1. WMoSe4 [P-6m2], neutral Se vacancy (next to 3 Mo), under -1.2% of biaxial strain in the (0001) plane, 24-atom cell: HSE03 calculated largest energy gap near the Fermi level 0.550 eV, calculated HOMO-LUMO energy gap ΔEHL 0.550 eV; vs lab value: Mo0.5W0.5Se2 (monolayer, P63/mmc): optical gap = 1.63 eV (monolayer, 12 K, photoluminescence)
2. Ta2C [R-3m]: GGA-PBEsol atomic volume 13.7 Å³/atom; vs lab value: Ta2C (P-3m1): volume = 13.77 Å³/atom (293 K, diffraction)
3. CdCl2, sheet: GGA-PBEsol ionization energy 7.92 eV
4. wurtzite GaP, (11-20) face, slab thickness = 3.8 Å: DFT-LDA specific surface energy 0.76 J m⁻²; vs lab value: GaP (zinc-blende, F-43m): surface energy = 1.9 J/m² ((110) face)
5. Ti3Sr2BaO9 [P-3m1], antimony-on-titanium substitution (SbTi) (site 1 of 2), 1 out of 9: DFT-LDA (remark: doubtful) total magnetic moment per cell 0.004 μ_B, highest spin moment of any atom 0.001 μ_B
6. Zn3HgMg2S6 [P3m1], indium-on-zinc substitution (InZn) (site 2 of 3), 1 out of 9: MACE-MPA-0+D3(BJ) (machine-learned potential) ΔE_sub 0.52 eV
7. YMg2 Laves phase, strontium-on-yttrium substitution (SrY), with 25% strontium: GGA-PBEsol a 6.092 Å, c-axis lattice parameter 9.876 Å, average of the 16 shortest interatomic distances from the doping site 3.634 Å, volume change per atom 4.424 %
8. GaSe [C2/m]: rev-vdW-DF2 atomic volume 24.9 Å³/atom; vs lab value: GaSe (P63/mmc): volume = 24.24 Å³/atom (diffraction)
9. Ge2As2Te5 [P-3m1], boron-on-germanium substitution (BGe), 1 out of 8: rev-vdW-DF2 (remark: doubtful) ΔE_sub 2.39 eV
10. R8 Si, (11-20) face, 16.4 Å layer with hydrogen surface passivation: r²SCAN centre-to-centre vertical distance between the film's highest and lowest atoms other than hydrogen 16.22 Å, minimum interatomic distance excluding H atoms 2.311 Å
11. geikielite (TiMgO3): GGA-PBEsol highest Gamma-point phonon wavenumber of the calculated cell 703.4 cm⁻¹
12. C5Si [P3m1], neutral C vacancy (site 1 of 5), under +0.75% of biaxial strain in the (0001) plane ({111} on the underlying cubic axes), 54-atom cell, Si-rich: GGA-PBE (remark: doubtful: it includes the strain energy of another functional's geometry) formation energy 0.88 eV
13. TiSi2O6 [C222], bismuth-on-titanium substitution (BiTi), 1 out of 4: GGA-PBE a 5.189 Å, lattice parameter b 9.610 Å, c-axis lattice parameter 5.899 Å, average of the 4 shortest interatomic distances from the doping site 2.127 Å, volume change per atom 2.205 %
14. WNbGe2Si2 [Amm2], (010) face, slab thickness = 7.0 Å: GGA-PBEsol work function Φ 4.38 eV
15. Al3Ga3PAs5 [P3m1]: DFT-LDA a 3.959 Å, c-axis lattice parameter 19.35 Å
16. Al3Cu2 [P-3m1], platinum-on-copper substitution (PtCu), 1 out of 12: WC (remark: doubtful: it includes the strain energy of another functional's geometry) ΔE_sub -2.25 eV